With DFT-r2SCAN, we obtain for GaB2NSb2 in P3m1 (on the lattice of GaB2NAs2) a density of states within about 0.2 eV of the Fermi energy of 0.070 states/eV per atom. With DFT (LDA), we obtain for trigonal C3 Nb4 V2 in P31m, no. 157 a density of states within about 0.2 eV of the Fermi energy of 0.565 states/eV per atom. Calculations on CaZn2AlSi in Imm2 with r2SCAN-L yield a density of states within about 0.2 eV of the Fermi energy of 0.201 states/eV per atom. Calculations on rhombohedral Al2 As2 Ga3 N3 in R3m, no. 160 with TASK yield a density of states within about 0.2 eV of the Fermi energy of 0.084 states/eV per atom. Calculations on MoCu in P4/mmm with DFT (LDA) yield a density of states within about 0.2 eV of the Fermi energy of 0.669 states/eV per atom and a Fermi velocity averaged over the Fermi surface of 5.978 10⁵ m/s. With TM, we obtain for tetragonal Cd1 La1 Mg1 Zn2 in I4̄m2, no. 119 a density of states within about 0.2 eV of the Fermi energy of 0.790 states/eV per atom. With DFT-HSE06, we obtain for L21 TaCo₂Al a density of states within about 0.2 eV of the Fermi energy of 0.151 states/eV per atom, a spin polarization ratio near the Fermi energy of 82.79 % and a largest local spin magnetic moment μ_spin of 1.373 μB. Experiment gives it an ordered moment of 0.75 μB (for Co). Calculations on hexagonal As1 Hf1 Nb1 P1 in P6₃mc, no. 186 (on the lattice of HfZrAsP) with DFT-PBEsol yield a density of states within about 0.2 eV of the Fermi energy of 0.469 states/eV per atom. Calculations on orthorhombic Ir2 Pd1 Zn3 in Cmmm, no. 65 with DFT-r2SCAN yield a density of states within about 0.2 eV of the Fermi energy of 0.381 states/eV per atom. Calculations on tetragonal C1 Si1 Ti2 in P4/mmm, no. 123 (+1% uniaxial strain along [100]) with AM05 yield a density of states within about 0.2 eV of the Fermi energy of 0.224 states/eV per atom and a Fermi velocity averaged over the Fermi surface of 3.253 10⁵ m/s. Calculations on tetragonal Al5 Pt1 Zn1 in P4/mmm, no. 123 (on the lattice of MgPtAl5) with r2SCAN-L yield a density of states within about 0.2 eV of the Fermi energy of 0.376 states/eV per atom. Calculations on hexagonal Ag1 Au1 Zn2 Zr2 in P6̄m2, no. 187 (at 5 GPa) with WC yield a density of states within about 0.2 eV of the Fermi energy of 0.530 states/eV per atom. With MS-B86bl, we obtain for orthorhombic Hf1 Ta2 W5 in Pmm2, no. 25 a density of states within about 0.2 eV of the Fermi energy of 0.875 states/eV per atom. With DFT (LDA), we obtain for tetragonal Ga1 Zn1 Zr4 in I422, no. 97 a density of states within about 0.2 eV of the Fermi energy of 0.904 states/eV per atom. With DFT-PBEsol, we obtain for rhombohedral ordered Ge₀.₁Sn₀.₉ in R3m, no. 160 (+3% biaxial strain in the (0001) plane) a density of states within about 0.2 eV of the Fermi energy of 0.116 states/eV per atom, a strain energy per atom of 15.78 meV/atom and an average in-plane stress (tensile positive) of 2.347 GPa. With DFT (LDA), we obtain for tetragonal Au1 Fe2 Ni3 in P4/mmm, no. 123 a density of states within about 0.2 eV of the Fermi energy of 0.830 states/eV per atom, a spin polarization ratio near the Fermi energy of -58.25 % and a largest local spin magnetic moment μ_spin of 2.557 μB.